First-principles data

DFT-r2SCAN predicts that LiPd3 (Pm-3m) has a cell volume per atom of 14.2 Å³/atom.
DFT-r2SCAN gives NaGe2N3 (C2/c) a cell volume per atom of 12.4 Å³/atom.
DFT-HSE06 predicts that Rb2KFeF6 (C2/m) has a cell volume per atom of 17.9 Å³/atom. When Rb2KFeF6 (Fm-3m) is measured, the volume is 17.44 Å³/atom (293 K, diffraction).
r2SCAN+rVV10 gives Ba2BiI (R-3m) a cell volume per atom of 46.1 Å³/atom.
DFT-r2SCAN gives Pb2HfGeO6 (Fm-3m) a cell volume per atom of 12.5 Å³/atom.
PBE+U gives Co3O5 (P-1) a cell volume per atom of 9.1 Å³/atom.
r2SCAN+rVV10 predicts that CoNb2S4 (Pc) has a cell volume per atom of 17.9 Å³/atom.
DFT-r2SCAN gives ZnBe4O5 (P2_1) a cell volume per atom of 7.7 Å³/atom.
r2SCAN+rVV10 predicts that TlCl3 (P6_3/m) has a cell volume per atom of 26.2 Å³/atom.
DFT-PBE predicts that NbMoC2 (R-3m) has a cell volume per atom of 10.8 Å³/atom.
r2SCAN+U predicts that AcBi2NiTcO9 (P2_1) has a cell volume per atom of 13.8 Å³/atom.
DFT-r2SCAN predicts that Cs2BaW2O8 (R-3m) has a cell volume per atom of 20.0 Å³/atom.
DFT-r2SCAN gives LiMgF3 (Imm2) a cell volume per atom of 10.3 Å³/atom.
DFT-r2SCAN predicts that Hf2Ta6N7 (Fm-3m) has a cell volume per atom of 11.5 Å³/atom.
r2SCAN+rVV10 predicts that Ce3Pt3Bi4 (I-43d) has a cell volume per atom of 24.7 Å³/atom.
r2SCAN+U predicts that Cs2PbNiF6 (Fm-3m) has a cell volume per atom of 17.9 Å³/atom.
DFT-r2SCAN predicts that Ga3AlN4 (Pm) has a cell volume per atom of 11.1 Å³/atom.
DFT-r2SCAN predicts that Pa2TiO6 (C2/c) has a cell volume per atom of 12.6 Å³/atom.
r2SCAN+rVV10 gives Sc2O2(SO4) (C2/c) a cell volume per atom of 10.1 Å³/atom.
DFT-PBEsol gives CsBaPaO4 (I4mm) a cell volume per atom of 19.4 Å³/atom.
DFT-r2SCAN gives FeAs4 (C2/m) a cell volume per atom of 18.1 Å³/atom.
DFT-PBE gives SiP2O7 (P6_3/mmc) a cell volume per atom of 13.1 Å³/atom. Experiment gives SiP2O7 (P21/c) a volume of 11.01 Å³/atom (diffraction).
r2SCAN+D4 predicts that As2TeSeS (P1) has a cell volume per atom of 29.3 Å³/atom.
DFT-r2SCAN gives famatinite-type Cu3AsSe4 a cell volume per atom of 21.4 Å³/atom.
DFT-r2SCAN predicts that Sr8Ca2O9 (R-3m) has a cell volume per atom of 17.9 Å³/atom.
r2SCAN+rVV10 predicts that Sr3As4 (Fdd2) has a cell volume per atom of 28.3 Å³/atom. Measurements on Sr3As4 (Fdd2) find a volume of 28.30 Å³/atom (diffraction).
DFT-r2SCAN gives TbAuBi (P6_3mc) a cell volume per atom of 27.0 Å³/atom.
r2SCAN+D4 predicts that C6O6N3I3 (C2/c) has a cell volume per atom of 18.9 Å³/atom. As measured, it has a volume of 19.36 Å³/atom (293 K, diffraction).
r2SCAN+rVV10 gives Sc2ZrAs2Se2 (R3m) a cell volume per atom of 22.6 Å³/atom.
DFT-r2SCAN predicts that CsAgGeF6 (P312) has a cell volume per atom of 20.0 Å³/atom.
DFT-PBE gives LiIrSn4 (I4/mcm) a cell volume per atom of 21.4 Å³/atom. Experiment gives it a volume of 20.21 Å³/atom (diffraction).
r2SCAN+rVV10 predicts that LaPtAs (P6_3/mmc) has a cell volume per atom of 22.3 Å³/atom.